Calculated properties

r²SCAN gives MnV4PtC2 in Immm a volume of 11 Å³ per atom. r²SCAN gives the Ba_La defect in lanthanum cuprate in Cmce (substituted fraction x = 1/8) (remark: doubtful: a missing or small moment may come from starting with too little spin, or none) a substitution energy of 2.4 eV. HSE gives HfTi2Cu3Ga3 in Amm2 an energy of formation of -0.3 eV per atom. r2SCAN+rVV10 predicts that Bi substituting for Ge (site 1 of 3) in ZrTiNi2Ge4 in P4mm (1 in 16) has a density of states within about 0.4 eV of the Fermi level of 0.652 states/eV per atom. r²SCAN predicts that a neutral Ca vacancy in Ca2Pt4Ga3Al in P-4m2 (30-atom cell) has a density of states within about 0.4 eV of the Fermi level of 0.391 states/eV per atom. HSE gives the (100) facet of CdHg2Zn2Se5 in I-4m2 (t_film = 4.2 Å) a surface energy of 0.2 J/m². r2SCAN+D3(BJ)-ATM predicts that the (100) surface of YAgS2 in C2 (6.6 Å film) has a theoretical band gap of 2.6 eV. Experimentally, TiGe2 (TiSi2 type, Fddd) has a density of 6.69 g/cm³ (X-ray). r²SCAN predicts that TiGe2 in Pnma has a lattice constant a of 6.078 Å, a lattice constant b of 3.633 Å, a lattice constant c of 8.907 Å, a density of 6.523 g/cm³, a mean distance to the nearest neighbour of 2.593 Å and a mean distance from Ti to its 9 nearest neighbours of 2.734 Å. SG4 predicts that the Zn_i⁰ defect in Ca2Pt4ZnSn3 in P-4m2 (supercell size: 30 atoms) has a density of states within about 0.4 eV of the Fermi level of 0.457 states/eV per atom. HSE predicts that the Ga_Cd defect in ordered Cd0.5Zn0.5O in Pna21 (substituted fraction x = 1/8) has a theoretical widest gap near the Fermi level of 1.481 eV and a theoretical gap between filled and empty levels of 0.000 eV. r2SCAN+D3(BJ) gives a freestanding sheet of WReS4 in P-1 (2-layer slab) a cleavage energy of 0.4 J/m². GGA-PBEsol predicts that the (100) facet of Cd5HgTe6 in C2 (t_film = 6.9 Å) has a surface energy of 0.3 J/m². PBEsol+D3 gives the (100) facet of TlSe-type In0.5Ga0.5Se (t_film = 12.2 Å) (remark: doubtful: it includes the strain energy of another functional's geometry) a surface energy of 0.3 J/m². rVV10 gives digallium pentatelluride in C2/m a bulk modulus of 23 GPa. r²SCAN predicts that the Mn_Al defect in CsCl-type ruthenium aluminide (substituted fraction x = 1/16) (remark: doubtful) has a net spin moment of the cell of 1.835 μB. r²SCAN predicts that the Li_Be defect in Sr3BeN2O in P4/mmm (substituted fraction x = 1/4) has a substitution energy of 2.9 eV. PET-MAD-S 1.6 (machine-learned potential) gives the (010) facet of barium disilicide in C2/m (t_film = 8.3 Å) a surface energy of 0.6 J/m². HSE gives a thin (110)-oriented layer of LaScAgGa (≈13 Å thick, Ga → Al substitution at the outermost Ga sites) a density of states within about 0.2 eV of the Fermi level of 0.572 states/eV per atom. GGA-PBEsol gives Zn substituting for Ni (site 1 of 5) in Fe5Pt4Ni7 in Pmmm (14.3% Zn) a density of states within about 0.4 eV of the Fermi level of 0.893 states/eV per atom, a spin polarisation near the Fermi level of -49.77 %, a net spin moment of the cell of 19.39 μB and a largest spin moment on one atom of 2.989 μB. vdW-DF2 gives Pb2GeBr6 in P-31m a bulk modulus of 15 GPa. HSEsol predicts that the (100) facet of Pt8Al in I4/mmm (t_film = 12.4 Å) has a work function of 5.2 eV. Measurements on undoped CaO (Fm-3m) find a band gap of 7.0 eV. HSE gives the Sr_Ca defect in rocksalt calcium oxide (substituted fraction x = 1/27) a theoretical widest gap near the Fermi level of 5.284 eV and a theoretical gap between filled and empty levels of 5.284 eV. In the lab, undoped RuAl2 (Fddd) shows a band gap of 0.3 eV (polycrystal, 95% dense, Arrhenius fit of resistivity above 500 K). PBE0 gives the Tl_Al defect in TiSi2-type RuAl2 (25% Tl doping) a theoretical widest gap near the Fermi level of 1.032 eV and a theoretical gap between filled and empty levels of 1.032 eV. GGA-PBEsol gives the (001) facet of Sc3GeS2 in Immm (t_film = 22.3 Å) a surface energy of 1.2 J/m². r2SCAN-L gives ZrTeHI in R3m a hole mass (harmonic mean over directions) of 0.728 m_e. SevenNet-l3i5 (machine-learned potential) gives HfV2B6 in P6/mmm a bulk modulus of 277 GPa. DFT-LDA gives a freestanding sheet of ScAgP2Se6 a theoretical widest gap near the Fermi level of 1.639 eV and a theoretical gap between filled and empty levels of 1.639 eV. HISS gives the (001) surface of PaCl4 in I41/amd (11.2 Å film) an electron affinity of 3.6 eV. rev-vdW-DF2 gives the (110) facet of ScZrRuGa in P4mm (t_film = 9.2 Å) a work function of 4.3 eV. MEAM (force field) predicts that MoPt5 in P-62m has an elastic constant C44 of 61.40 GPa, a Poisson's ratio (Hill average) of 0.381, a longitudinal speed of sound in a polycrystal of 4.294 km/s, a transverse speed of sound in a polycrystal of 1.884 km/s and an elastic Debye temperature of 257.1 K. PBEsol+SOC gives MoCo8 in I4/mmm (remark: doubtful) a net moment of 1.0 μB per atom. HSE06+D3(BJ) gives the S_Se⁰ defect (site 2 of 7) in Ti2Pt2SSe7 in P3m1 (36-site supercell, all Δμ = 0 relative to the elemental phases) (remark: doubtful: it includes the strain energy of another functional's geometry) a defect formation energy of -0.3 eV.